Calculated properties

Crystal	Space group	Case	Functional	Remark	Result	experiment
Ti₂SiGe	Pmmm	(001) plane strained biaxially by -3%	PBE	-	longest distance from Si to its first shell of neighbours 2.958 Å; strain normal to the (001) plane 4.020 %	-
MoNb₂ZrN₄	P3̄m1	(112̄0) plane strained biaxially by +2%	PBEsol	-	volume 11.0 Å³/atom	-
Cu₂TaYSi₄	P4mm	(110) plane strained biaxially by +2.4%	MACE-MPA-0 (machine-learned potential)	-	energy relative to the unstrained cell 14.37 meV/atom; mean in-plane stress, positive in tension 5.738 GPa	-
Ge₂SeTe	-	freestanding sheet, uniaxial ΔL/L0 = +1% along the in-plane direction orthogonal to a shortest lattice vector	PBE0@PBE	-	calculated band gap 1.63 eV	-
Ga₂PSb	P4̄m2	(001) plane strained biaxially by +3%	HSEsol	-	calculated band gap 0.68 eV	-
PbTiO₃ (lead titanate)	Pm3̄m	at the lattice parameters of PbZrO₃	PBEsol	-	Poisson's ratio (Hill average) 0.229; longitudinal speed of sound in a polycrystal 4.684 km/s; transverse speed of sound in a polycrystal 2.778 km/s; elastic Debye temperature 378.0 K	unstrained PbTiO3 (tetragonal perovskite, P4mm): Poisson's ratio 0.2; unstrained PbTiO3 (P4mm): Debye temperature 337 K (polycrystal, calorimetric, specific heat)
ZrHfS₂Se₂	-	freestanding sheet	PBEsol	-	electron affinity 5.23 eV	-
GeAs₂S₂Te₂	Cm	P = 6 GPa	HSEsol	-	calculated band gap 0.00 eV	-
Nb₄Te₃SSe₄	-	freestanding sheet	LDA	-	lattice constant a 6.876 Å; mean distance to the nearest neighbour 2.563 Å; height between the outermost atoms 3.554 Å; shortest distance from Se to its first shell of neighbours 2.555 Å; longest distance from Se to its first shell of neighbours 2.584 Å	-
AlGaIn₂As₄	Pm	(001) plane strained biaxially by +1%	PBE	-	longest distance from Ga to its first shell of neighbours 2.570 Å; strain normal to the (001) plane -0.679 %	-
TiZnNd₂O₆	P4/mmm	-	PBEsol	-	density of states within about 0.2 eV of the Fermi level 1.581 states/eV per atom; spin polarisation near the Fermi level 97.03 %; largest spin moment on one atom 2.971 μB	-
VBiBr₆	-	freestanding sheet, uniaxial strain of +2% parallel to the shortest primitive vector	HSE06	-	largest spin moment on one atom 1.925 μB	-
Ni₃Mn₃Fe₂	P4̄m2	at the lattice parameters of Fe₂Pt₃Ni₃	PBE	doubtful	density of states within about 0.2 eV of the Fermi level 0.905 states/eV per atom; spin polarisation near the Fermi level -52.93 %	-
ZrNbGe₂O₈	I4̄m2	-	PBEsol	-	volume 11.5 Å³/atom	-
La₂TeI₂	-	freestanding sheet	HSE06	doubtful: this k-mesh is coarse for a metal	work function 3.72 eV	-
Ni₈Co₁₂B₆Sb₃	Fm3̄m	-	PBE	-	largest spin moment on one atom 1.140 μB	-
In2Ga3N5	R3m	-3.6% biaxial strain in the (0001) plane	PBEsol	-	lattice constant a 3.194 Å; lattice constant c 41.76 Å; density 6.872 g/cm³; mean distance to the nearest neighbour 1.972 Å; shortest distance from Ga to its first shell of neighbours 1.904 Å; longest distance from Ga to its first shell of neighbours 1.960 Å	-
SnHfS₂Se₂	P2/m	biaxially strained by +3% in the (100) plane, cell otherwise fixed	PET-OMat-S+D3(BJ) (machine-learned potential)	without LO-TO splitting	highest zone-center phonon frequency 285 cm-1	-
B2 TiRu	Pm-3m	at 6 GPa	r2SCAN	-	volume 14.1 Å³/atom	TiRu (Pm-3m) at ambient pressure: volume 14.47 Å³/atom (diffraction)
CuAu-ordered Ga2PAs	P-4m2	+0.8% biaxial strain in the (001) plane	PBE	-	calculated band gap 0.72 eV	unstrained Ga2PAs (alloy, F-43m): band gap 2.0 eV (300 K)
SnAg₂Cd	Fm3̄m	-	PBE	doubtful: the cell is unstable against strain in DFT	elastic constant C11 62.60 GPa; elastic constant C12 68.69 GPa; elastic constant C44 12.67 GPa	-
TiSb (titanium monoantimonide)	P6₃/mmc	wurtzite-type initial configuration	r2SCAN	-	formation energy -0.20 eV/atom	formation enthalpy -126.6 kJ/mol, or -0.6561 eV/atom (powder, 298 K, high-temperature direct synthesis calorimetry)
TiHfBa₂O₆	Fm3̄m	-	PBE	-	formation energy -3.21 eV/atom	-
AlIn₃As₄	R3m	(0001) plane strained biaxially by +0.75%	PBE	-	lattice constant a 4.326 Å; lattice constant c 41.94 Å; density 4.917 g/cm³; mean distance to the nearest neighbour 2.608 Å; shortest distance from As to its first shell of neighbours 2.478 Å; longest distance from As to its first shell of neighbours 2.690 Å	-
GeSe (germanium selenide)	-	freestanding sheet	PW91	-	ionization energy 4.74 eV	-
BN (boron nitride)	-	freestanding sheet	r²SCAN+D3(BJ)	-	ionization energy 6.03 eV	-
NiCo₄V₃Si₄	Pm	-	PET-OMat-S (machine-learned potential)	-	shear modulus (Hill average) 79.51 GPa; Young's modulus (Hill average) 210.0 GPa	-
GaIn₂PSb₂	C2/m	-	PET-MAD-S 1.6 (machine-learned potential)	-	volume 26.0 Å³/atom	-
Ni₄SeTe₃	P6̄m2	-	MACE-MPA-0 (machine-learned potential)	-	shear modulus (Hill average) 26.14 GPa; Young's modulus (Hill average) 72.09 GPa; elastic constant C11 144.6 GPa; elastic constant C12 91.04 GPa; elastic constant C13 68.89 GPa; elastic constant C33 147.3 GPa	-
AlAgPtRu	F4̄3m	-	PET-OMat-S (machine-learned potential)	-	formation energy -0.16 eV/atom	-
Co₇Fe	Cmm2	-	EAM (force field)	-	shear modulus (Hill average) 60.22 GPa; Young's modulus (Hill average) 162.7 GPa; Poisson's ratio (Hill average) 0.350; longitudinal speed of sound in a polycrystal 5.479 km/s; transverse speed of sound in a polycrystal 2.629 km/s; elastic Debye temperature 393.8 K	-
NaScF₄ (sodium scandium tetrafluoride)	R3̄m	-	PBEsol	-	bulk modulus 66 GPa	-